DFT results

[HSE06+D3(BJ)] CuO₂F (space group C222₁), -3% (001) biaxial strain, out-of-plane dimension fixed (remark: doubtful): calculated bandgap energy = 0.30 eV
[LDA] gamma-Si3N4 (space group Fd-3m), -1.6% uniaxial strain along [110]: calculated bandgap energy = 3.11 eV; vs measured: unstrained Si3N4 (cubic spinel, Fd-3m): band gap 4.8 eV (powder, soft X-ray absorption and emission spectroscopy)